Simulation summary

We ran DFT-PBEsol on rock-salt zirconium carbide (space group Fm-3m) and found that its volume per atom is 12.7 Å^3/atom. When it is measured, the volume is 12.98 Å³/atom (298 K, diffraction).
When cubic diamond (carbon) (at 16 GPa) is calculated with DFT-PBEsol, the volume per atom is 5.4 Å^3/atom. As measured, C (Fd-3m) at ambient pressure has a volume of 5.67 Å³/atom (diffraction).
We ran DFT-PBE on Cs2SiF6 (space group Fm-3m) and found that its volume per atom is 20.3 Å^3/atom. As measured, Cs2SiF6 (Fm-3m) has a volume of 19.52 Å³/atom (diffraction).
We ran DFT-PBEsol on 3C-silicon carbide (-3.6% biaxial strain in the (001) plane) and found that its volume per atom is 9.8 Å^3/atom. Experiment gives unstrained SiC (F-43m) a volume of 10.35 Å³/atom (diffraction).
We ran Stillinger-Weber (force field) on ordered Zn0.75Cd0.25Te (space group P-43m) and found that its volume per atom is 29.7 Å^3/atom.
When Cr (space group Im-3m) (at 6 GPa) is calculated with PET-OMAD-S (machine-learned potential), the volume per atom is 10.8 Å^3/atom. Experimentally, Cr (Im-3m) at ambient pressure has a volume of 11.99 Å³/atom (diffraction).
When cubic cadmium fluoride (at 9 GPa) is calculated with WC, the volume per atom is 12.2 Å^3/atom. Measurements on CdF2 (Fm-3m) at ambient pressure find a volume of 13.03 Å³/atom (diffraction).
When TaMoN (space group P4/nmm) is calculated with PET-OMAD-S (machine-learned potential), the volume per atom is 12.1 Å^3/atom. In experiments on it, the volume is 12.34 Å³/atom (diffraction).
We ran DFT (LDA) on zinc-blende cadmium sulfide (+2% biaxial strain in the (111) plane) and found that its volume per atom is 24.9 Å^3/atom. In the lab, unstrained CdS (F-43m) shows a volume of 24.81 Å³/atom (diffraction).
We ran DFT (LDA) on rock-salt NaF (space group Fm-3m) (at 4.5 GPa) and found that its volume per atom is 10.5 Å^3/atom. As measured, NaF (Fm-3m) at ambient pressure has a volume of 12.49 Å³/atom (341 K, diffraction).
When NbWAlC (space group P6_3mc) is calculated with DFT-r2SCAN, the volume per atom is 13.8 Å^3/atom.
When Ti (space group Fm-3m) (+0.8% biaxial strain in the (111) plane) is calculated with DFT-PBE, the volume per atom is 17.6 Å^3/atom. In the lab, unstrained Ti (P63/mmc) shows a volume of 17.66 Å³/atom (diffraction).
When AgAl (space group Pmmn) is calculated with PBE+rVV10L, the volume per atom is 16.6 Å^3/atom. In the lab, AgAl (R-3m) shows a volume of 17.18 Å³/atom (diffraction).
We ran DFT-PBE on zinc-blende aluminum arsenide and found that its volume per atom is 23.6 Å^3/atom. Experiment gives it a volume of 22.67 Å³/atom (diffraction).
When BeHgS2 (space group P-4m2) is calculated with PET-OMAD-S (machine-learned potential), the volume per atom is 19.0 Å^3/atom.
When ScInN2 (space group R-3m) is calculated with SCAN, the volume per atom is 12.0 Å^3/atom.
We ran DFT-PBEsol on rutile germanium dioxide (space group P4_2/mnm) and found that its volume per atom is 9.4 Å^3/atom. In experiments on it, the volume is 9.22 Å³/atom (diffraction).
We ran PET-MAD-S 1.6 (machine-learned potential) on stishovite (silica) (space group P4_2/mnm) (-2% uniaxial strain along [110]) and found that its volume per atom is 7.7 Å^3/atom. In experiments on unstrained SiO2 (P42/mnm), the volume is 7.75 Å³/atom (diffraction).
We ran AM05 on calcium cyanamide (space group R-3m) and found that its volume per atom is 14.5 Å^3/atom. In the lab, it shows a volume of 14.54 Å³/atom (diffraction).
When rock-salt ScAs (space group Fm-3m) is calculated with PET-MAD-S 1.6 (machine-learned potential), the volume per atom is 20.6 Å^3/atom. Measurements on ScAs (Fm-3m) find a volume of 20.39 Å³/atom (diffraction).
When half-Heusler TiNiGe (space group F-43m) is calculated with DFT-PBEsol, the volume per atom is 14.6 Å^3/atom.
We ran DFT-r2SCAN on fluorite-type platinum dialuminide (space group Fm-3m) (at 4.5 GPa) and found that its volume per atom is 16.7 Å^3/atom. As measured, PtAl2 (Fm-3m) at ambient pressure has a volume of 17.20 Å³/atom (diffraction).
We ran PET-OMat-S (machine-learned potential) on wurtzite zinc sulfide (-2% uniaxial strain along [0001]) and found that its volume per atom is 20.0 Å^3/atom. When unstrained ZnS (P63mc) is measured, the volume is 19.81 Å³/atom (diffraction).
When chalcopyrite CuTlSe2 is calculated with DFT-PBEsol, the volume per atom is 25.2 Å^3/atom. As measured, it has a volume of 24.81 Å³/atom (diffraction).
We ran DFT-r2SCAN on Zn2AuGe (space group F-43m) and found that its volume per atom is 16.7 Å^3/atom.
We ran DFT-PBEsol on ZrScRu2 (space group P4/mmm) and found that its volume per atom is 16.3 Å^3/atom.
We ran DFT-r2SCAN on Al2Ir (space group P4/mmm) and found that its volume per atom is 16.9 Å^3/atom.
When ordered Mg0.5Zn0.5O (space group P-4m2) (+2% biaxial strain in the (100) plane) is calculated with PBE+rVV10L, the volume per atom is 12.4 Å^3/atom.
When smithsonite (zinc carbonate) (space group R-3c) is calculated with DFT-PBEsol, the volume per atom is 9.3 Å^3/atom. As measured, it has a volume of 9.39 Å³/atom (diffraction).
When ordered Rb0.25Li0.75I (space group Pm-3m) is calculated with rev-vdW-DF2, the volume per atom is 35.2 Å^3/atom.
When CaScSiH (space group P-6m2) is calculated with DFT-PBE, the volume per atom is 19.2 Å^3/atom.
We ran PW91 on wurtzite ZnSe (space group P63mc) and found that its volume per atom is 23.4 Å^3/atom. In the lab, ZnSe (P63mc) shows a volume of 22.39 Å³/atom (diffraction).